{"compound": "Co3Ni2", "space_group": "C2/m", "system": "(001) surface, 7.7 Å film", "method": "r2SCAN meta-GGA", "calculated band gap [eV]": 0.00}
{"compound": "NbTaSi2", "space_group": "Pmm2", "method": "r2SCAN meta-GGA", "DOS near E_F (about ±0.4 eV) [states/eV per atom]": 0.357}
{"compound": "Sn₃SSe₅", "space_group": "P3m1", "system": "P replacing Se (site 5 of 5), 1 of 20 replaced", "method": "PBE+D3(BJ)", "lattice parameter a [Å]": 3.826, "cell parameter along the c axis [Å]": 17.65, "average distance from the dopant site to its 3 nearest neighbors [Å]": 2.608, "volume change per atom [%]": -1.820}
{"compound": "ordered Hf₁.₅Ti₁.₅N₂O₃", "space_group": "Amm2", "system": "neutral O vacancy (next to 4 Ti), 48-atom supercell, referenced to the pure elements", "method": "DFT-LDA", "formation energy [eV]": 5.52}
{"compound": "tetragonal γ-AlLiO₂", "system": "(001) facet, t_film = 7.8 Å", "method": "DFT (PBE)", "E_vac − E_CBM [eV]": 2.60}
{"compound": "TiW", "space_group": "Cmmm", "system": "(010) surface, 11.3 Å film", "method": "WC", "DOS near E_F (about ±0.2 eV) [states/eV per atom]": 1.378}
{"compound": "2H-VS2", "space_group": "P63/mmc", "system": "sheet, 3 layers", "method": "PBE+D3(BJ)", "average nearest-neighbor distance [Å]": 2.348, "height difference Δz between the highest and lowest atoms [Å]": 14.71, "mean interlayer d-spacing [Å]": 5.855}
{"compound": "NbS₂", "space_group": "I4₁/amd", "system": "(001) facet, t_film = 9.5 Å", "method": "RPBE", "remark": "doubtful", "DOS near E_F (about ±0.2 eV) [states/eV per atom]": 0.357}
{"compound": "PtS₂", "space_group": "P-3m1", "method": "PBE+D3(BJ)", "average volume per atom [Å^3/atom]": 17.3, "expt.": "volume = 18.26 Å³/atom (diffraction)"}
{"compound": "WSiC₂", "space_group": "P3m1", "system": "(11-20) facet, t_film = 4.6 Å", "method": "DFT (PBEsol)", "DOS near E_F (about ±0.2 eV) [states/eV per atom]": 0.427}
{"compound": "RuY₃", "space_group": "Pnma", "system": "(010) facet, t_film = 13.6 Å", "method": "rev-vdW-DF2", "work function φ [eV]": 2.95}
{"compound": "TaC", "space_group": "F-43m", "system": "(110) facet, t_film = 8.5 Å", "method": "revPBE", "remark": "doubtful: it includes the strain energy of another functional's geometry", "surface energy σ [J/m²]": 2.07, "expt.": "TaC (phase not stated): mean surface energy = 1.29 J/m² (1373 K)"}
{"compound": "SnS₂", "system": "As replacing S in a sheet, 1 of 24 replaced", "method": "MACE-MPA-0 (machine-learned potential)", "energy of substitution [eV]": 1.49}
{"compound": "Ge2STe", "space_group": "Cm", "system": "(010) surface, 6.0 Å film", "method": "MS2", "remark": "doubtful: it includes the strain energy of another functional's geometry", "surface energy σ [J/m²]": 0.38}
{"compound": "Si₂CGe", "space_group": "R3m", "system": "B replacing C, 1 of 7 replaced", "method": "SevenNet-l3i5 (machine-learned potential)", "remark": "doubtful: it relaxed to a cell whose proportions differ from the given one's by over 8%", "energy of substitution [eV]": -0.25}
{"compound": "α-GeSe", "method": "rev-vdW-DF2", "average volume per atom [Å^3/atom]": 23.6, "expt.": "volume = 22.57 Å³/atom (diffraction)"}
{"compound": "As₂O₃", "space_group": "Fdd2", "system": "two-dimensional structure, number of layers: 1", "method": "r2SCAN+rVV10", "E_vac − E_CBM [eV]": 1.83}
{"compound": "C14 Zn₂Mg", "system": "(10-10) facet, t_film = 4.5 Å", "method": "r2SCAN meta-GGA", "surface energy σ [J/m²]": 0.94}
{"compound": "ordered Sn₁.₅Ge₁.₅N₄", "space_group": "Pm", "system": "neutral Ge vacancy (site 1 of 3), 28-atom simulation cell", "method": "DFT (PBEsol)", "mean outward NN displacement Δr around the defect [Å]": 0.033, "maximum host-atom displacement [Å]": 0.458}
{"compound": "Sc2Y3AlN6", "space_group": "P2/m", "system": "O substituting for N (next to 2 Sc and 4 Y), 1 in 12", "method": "DFT (PBEsol)", "calculated largest eigenvalue gap in the neighborhood of the Fermi level [eV]": 0.230, "calculated E_gap (HOMO-LUMO) [eV]": 0.000}
{"compound": "alpha-Si₃N₄", "space_group": "P31c", "system": "neutral Si vacancy (site 2 of 2), 28-atom simulation cell", "method": "LAK", "total spin moment m_s of the cell [μ_B]": 4, "highest spin moment of any atom [μ_B]": 0.688}
{"compound": "cubic MoO₃", "method": "r2SCAN meta-GGA", "DOS near E_F (about ±0.4 eV) [states/eV per atom]": 0.136}
{"compound": "ordered ZrSi₀.₅Ge₀.₅O₄", "space_group": "I-4", "system": "neutral O vacancy (next to 1 Si), 24-atom supercell, referenced to the pure elements", "method": "MACE-MPA-0 (machine-learned potential)", "formation energy [eV]": 5.59}
{"compound": "Al₂SrSi₂", "space_group": "P-3m1", "system": "neutral Sr-on-Al antisite, 45-atom supercell, referenced to the pure elements", "method": "PET-OMAD-S (machine-learned potential)", "formation energy [eV]": 1.68}
{"compound": "BiSb₂AsSeTe₅", "space_group": "Cm", "method": "PET-MAD-S 1.6+D3(BJ) (machine-learned potential)", "average volume per atom [Å^3/atom]": 31.3}
{"compound": "SrF₂", "system": "(111)-oriented slab, ~10 Å thick", "method": "DFT (PBE)", "lattice parameter a [Å]": 4.145, "average nearest-neighbor distance [Å]": 2.522, "height difference Δz between the highest and lowest atoms [Å]": 8.407}
{"compound": "Sn8Ge4PbSi3", "space_group": "P3m1", "method": "r2SCAN meta-GGA", "formation energy [eV per atom]": 0.19}
{"compound": "α-Bi₂Te₃", "method": "DFT-LDA", "calculated min. direct gap [eV]": 0.320, "expt.": "smallest direct gap = 0.18 eV"}
{"compound": "ordered W₀.₅Mo₀.₅S₂", "space_group": "Pmmn", "system": "two-dimensional structure, 2 monolayers", "method": "DFT-LDA", "valence band maximum below the vacuum level [eV]": 5.59}
{"compound": "ordered In₀.₅Ga₀.₅Se", "system": "neutral Se vacancy (next to 1 Ga and 2 In) in a sheet, 48-atom supercell, referenced to the pure elements", "method": "r2SCAN meta-GGA", "formation energy [eV]": 1.98}
{"compound": "HgPBr", "space_group": "Cm", "method": "PBE+D3(BJ)", "formation energy [eV per atom]": -0.07}
{"compound": "FeTeSe", "space_group": "Pmn2₁", "method": "PET-OMat-S (machine-learned potential)", "formation energy [eV per atom]": -0.25}